DFT-PBE run on tetragonal ordered SrSe0.5S0.5 (#129), periodic 4/4 multilayer finished: V/N = 30 Å3/atom
PBE+D3(BJ) run on trigonal ordered MoS1.5Se0.5 (#156) finished: cell parameter a = 3.179 angstrom, cell parameter along the c axis = 12.23 angstrom, D_calc = 5.694 g/cm³, average nearest-neighbor distance ⟨dNN⟩ = 2.421 angstrom, average nearest-neighbor distance around Mo (CN = 6) = 2.432 angstrom
DFT (r2SCAN) run on chalcopyrite AISe finished: V/N = 28 Å3/atom [experiment: volume = 27.27 Å³/atom (diffraction)]
DFT (LDA) run on triclinic ordered GaAlSe1.5S1.5 (#1), periodic 1/1 multilayer (remark: doubtful: it includes the strain energy of another functional's geometry) finished: formation energy = -0.8 eV/atom
MS2 run on orthorhombic NiFe2Mn (#47) finished: density of electronic states g(E) within roughly 0.4 eV on either side of the Fermi level = 0.632 states/eV per atom, spin polarisation of the electronic states near the Fermi level = 11.55 %, maximum atom-resolved spin moment = 3.344 μ_B
DFT-PBE run on tetragonal ordered ZnS0.5Te0.25Se0.25 (#115), periodic 2/2 multilayer finished: V/N = 23 Å3/atom
rev-vdW-DF2 run on iron diiodide, free-standing 2D crystal, parallel-stacked bilayer with I directly above non-interfacial I finished: magnetic moment = 1.3 μB/atom
DFT-PBEsol run on cubic CdCuBe4 (#216) finished: calculated VBM–CBM gap = 0.0 eV
PBE+D3(BJ) run on ScSbTe3, sheet, two layers, turned 180°, Te over Sb finished: adhesion energy between the two layers = 0.409 J/m²
DFT-PBE run on AgInTe2 (I-42d) (remark: doubtful: it includes the strain energy of another functional's geometry) finished: formation energy = -0.2 eV/atom [experiment: formation enthalpy = -115.1 kJ/mol (powder, 298 K, solid-state EMF at 420-489 K)]
PBE+D3(BJ) run on trigonal HfSeS (#156), periodic 3/3 multilayer finished: V/N = 23 Å3/atom
PET-OMat-S (machine-learned potential) run on monoclinic Ni2BaAs2 (#12) finished: V/N = 20 Å3/atom
DFT (r2SCAN) run on tetragonal VHfO4 (#113), periodic 2/2 multilayer finished: V/N = 11 Å3/atom
DFT (r2SCAN) run on PdPtGeSi (Pm), 1 + 1 superlattice finished: density of electronic states g(E) within roughly 0.4 eV on either side of the Fermi level = 0.253 states/eV per atom
rSCAN run on GaAlNAs (P3m1) (remark: doubtful: it includes the strain energy of another functional's geometry) finished: formation energy = -0.4 eV/atom
MACE-MPA-0 (machine-learned potential) run on orthorhombic cadmium(II) sulfate (#63) finished: formation energy = -1.6 eV/atom [experiment: CdSO4 (Pmn21): formation enthalpy = -926.17 kJ/mol, or -1.5999 eV/atom (298 K)]